Formula  Symmetry  System  Method  Remark  Result  experiment
barium zirconium selenide (BaZrSe3)  No. 62  element: Se  r²SCAN, with a core hole  -  mean Se 3d5/2 binding energy with a core hole 52.64 eV; range of the Se 3d5/2 binding energies over the sites 0.02 eV  -
BaGa2MoS6  Pc  -  DFT (r2SCAN)  -  formation energy -1.2 eV per atom  -
Fe7IrO12  R3  -  r²SCAN+U  -  volume 10 Å³ per atom  -
LaHfSbO6  No. 166  -  r²SCAN+rVV10  -  formation energy -3.0 eV per atom  -
BaCaPb2Sn2  R-3m  -  r²SCAN with spin-orbit coupling  -  separation of the Weyl points nearest the Fermi level by r2SCAN 0.00 Å⁻¹  -
W3SiN6  No. 157  -  DFT (r2SCAN)  -  calculated band gap 0.0 eV  -
Zr2Te3F2  No. 2  -  r²SCAN+rVV10  -  volume 25 Å³ per atom  -
bismuth (Bi)  No. 140  -  r²SCAN+rVV10  -  calculated band gap 0.0 eV  Bi (phase not stated): band gap 0.8 eV (monolayer, planar honeycomb bonded to SiC(0001), topologically nontrivial gap)
BiFe2SbO6  No. 36  -  r²SCAN+U  -  density 6.57 g/cm³; energy above competing phases 53 meV/atom  -
Ba4Sm4Zn2Ni2Mn2Fe2O21  No. 115  element: Ni  PBEsol+U+V (U and V by linear response)  4f moments left out  largest moment of an atom by PBEsol+U+V 3.75 μB  -
RuSiO6  No. 2  -  r²SCAN+rVV10  the magnetic order is undecided  magnetic moment 0.2 μB per atom  -
NiPd2Cu2Au  No. 123  -  DFT (r2SCAN)  -  largest atomic moment 1.03 μB; magnetisation 0.19 T; size of the spin polarisation at Fermi level 54 %; lead of parallel spins over the best other order 5.9 meV per magnetic atom  -
MnC6S  No. 38  -  r²SCAN+rVV10  -  density 2.46 g/cm³; energy above competing phases 126 meV/atom; cohesive energy 6.75 eV/atom; states at Fermi level 0.00 per eV per atom  -
CeCoPN  P4/nmm  -  r²SCAN+rVV10  the magnetic order is undecided  magnetic moment 0.1 μB per atom  -
NiN2O2F4  P-1  -  r²SCAN+rVV10  -  shear modulus 18 GPa; Young's modulus 44 GPa  -
rubidium ferrite (RbFeO2)  No. 138  -  a learned potential, on a structure that the potential relaxed and DFT didn't  -  volume by a learned potential, on a structure that it relaxed and DFT didn't 18.18 Å³ per atom; formation energy by a learned potential, on a structure that it relaxed and DFT didn't -1.714 eV per atom; energy above rivals by a learned potential, on a structure that it relaxed and DFT didn't 91 meV per atom  RbFeO2 (Pbca): volume 16.86 Å³/atom (298 K, diffraction)
Co2Hf2NbN5  No. 1  -  DFT (r2SCAN)  -  largest atomic moment 1.92 μB; lead of parallel spins over the best other order -49 meV per magnetic atom  -
CoAgSnGe2  No. 4  -  DFT (r2SCAN)  -  magnetic moment 0.1 μB per atom  -
Bi3SbTe6  No. 12  -  r²SCAN+rVV10  -  volume 35 Å³ per atom  -
ScC3N5  No. 2  -  r²SCAN+rVV10  -  formation energy -0.5 eV per atom  -
Ga3TiO6  P-1  -  r²SCAN+U+rVV10  -  calculated least direct gap 1.12 eV  -
SnVO3F  No. 4  -  r²SCAN+rVV10  -  density 5.72 g/cm³; energy above competing phases 46 meV/atom; cohesive energy 5.41 eV/atom  -
MnAl2B6  No. 166  -  DFT (r2SCAN)  -  bulk modulus 190 GPa  -
CuTiMoS4  Imma  -  DFT (r2SCAN)  -  volume 18 Å³ per atom  -
Hf12Re3Ir49  I4/mmm  -  DFT (r2SCAN)  -  formation energy -0.7 eV per atom  -
GeRuSiO6  No. 4  -  DFT (r2SCAN)  -  formation energy -1.9 eV per atom  -
Rb2CuFeCl6  No. 225  -  r²SCAN+U+rVV10  -  shear modulus 16 GPa; Young's modulus 43 GPa  -
MnGeTeO6  No. 149  -  r²SCAN+U+rVV10  -  density 4.92 g/cm³; energy above competing phases 186 meV/atom  -
SrCu2Sn2Bi4  P1  -  DFT (r2SCAN)  -  density 7.92 g/cm³; energy above competing phases 41 meV/atom; cohesive energy 3.00 eV/atom; states at Fermi level 0.19 per eV per atom  -
OsNbO4  No. 29  -  DFT (r2SCAN)  -  largest atomic moment 0.39 μB; magnetisation 0.00 T; lead of parallel spins over the best other order -58 meV per magnetic atom  -
InCr2BS6  No. 148  -  r²SCAN+rVV10  -  volume 18 Å³ per atom  -
La3Ag3Al2  No. 189  -  DFT (r2SCAN)  -  volume 26 Å³ per atom  -